Simulation summary

PBE0 gives sodium bismuth sulfide (space group R3̄m) a theoretical band gap Eg of 2.80 eV. Measurements on NaBiS2 (alloy, Fm-3m) find a band gap of 1.4 eV (nanostructure, optical absorption). GGA-PBEsol predicts that ordered Mg₀.₅Cd₀.₅GeO₃ (space group Pmn2₁) (same cell size and shape as MgCdSn₂O₆) has a theoretical band gap Eg of 0.63 eV. HSE06@PBE gives Ga3AlB2P6 (space group Cm) a theoretical band gap Eg of 1.58 eV. LAK predicts that ordered Hf₀.₂₅Ti₀.₅Zr₀.₂₅Si (space group Pmmm) has a theoretical band gap Eg of 0.00 eV. HSE06+D4 gives SrAuAs (space group P63/mmc) (+3% biaxial strain in the (10-10) plane, other dimensions held) (remark: doubtful: the step to a band edge, which was taken from another method's bands, may not hold here) a theoretical band gap Eg of 0.00 eV. LDA predicts that Mo2STe3 (space group P-3m1) (remark: doubtful: the gap is so narrow that the bands may be crossed or inverted) has a theoretical band gap Eg of 0.10 eV. LDA (VWN) gives In2ClI (space group Amm2) a theoretical band gap Eg of 0.94 eV. GGA-PBE predicts that LaB₁₂Pb (space group P4/mmm) ((001)-plane biaxial strain: -2%) has a theoretical band gap Eg of 0.00 eV. GLLB-SC predicts that wurtzite-derived zinc silicon nitride ((010)-plane biaxial strain: +1%) has a theoretical band gap Eg of 4.87 eV. GGA-PBE predicts that 15R-zinc sulphide has a theoretical band gap Eg of 2.27 eV. Experimentally, ZnS (phase not stated) has a band gap of 3.6 eV (bulk). HSE06 gives a two-dimensional (2D) nanosheet of germanium diselenide (in-plane εxx = εyy = +3.2%) a theoretical band gap Eg of 0.74 eV. PBE+D3(BJ) predicts that BaPbSn₂O₆ (space group Amm2) has a theoretical band gap Eg of 1.15 eV. HSE06@PBE gives Ba₃CaMg₂B₃O₉F₃ (space group R3) a theoretical band gap Eg of 5.63 eV. HSE06@PBE predicts that MgCd₅Te₆ (space group P3m1) has a theoretical band gap Eg of 1.69 eV. GW (G₀W₀@LDA) predicts that YScO3 (space group P3m1) has a theoretical band gap Eg of 5.66 eV. In experiments on YScO3 (amorphous), the band gap is 6.0 eV (film). HSE06@PBE gives ordered Si₀.₅Ge₂.₅N₄ (space group Pm) ((001)-plane biaxial strain: +1.5%) a theoretical band gap Eg of 3.79 eV. r²SCAN gives ordered Hf₀.₂₅Zr₀.₇₅Se₂ (space group C2/m) ([100] axis strained uniaxially by +2.4%) a theoretical band gap Eg of 0.61 eV. GGA-PBE gives InGaZnO4 (space group R3m) (+1% biaxial strain in the (0001) plane) a theoretical band gap Eg of 1.07 eV. Experimentally, unstrained InGaZnO4 (R-3m) has a band gap of 3.27 eV (powder, optical gap). HSE06 gives a two-dimensional (2D) nanosheet of chromium trichloride (in-plane εxx = εyy = +2%) a theoretical band gap Eg of 4.02 eV. WC predicts that CdZnO2 (space group P-4m2) (+4.5% shear strain between [110] and [001]) (remark: doubtful: so small a gap may close between the k-points) has a theoretical band gap Eg of 0.03 eV. HSE03 gives aluminium arsenate (space group P3₁21) ((0001)-plane biaxial strain: +3%, cell clamped out of plane) a theoretical band gap Eg of 5.31 eV. GW (G₀W₀@PBE) predicts that CdBeSSe (space group P3m1) has a theoretical band gap Eg of 1.95 eV. r²SCAN gives ZnCdCu2F8 (space group Cccm) a theoretical band gap Eg of 1.86 eV. HSE06 gives CsHgBr₃ (space group Pm3̄m) a theoretical band gap Eg of 0.00 eV. When CsHgBr3 (trigonal noncentrosymmetric, P32) is measured, the band gap is 3.0 eV (powder, UV-vis diffuse reflectance).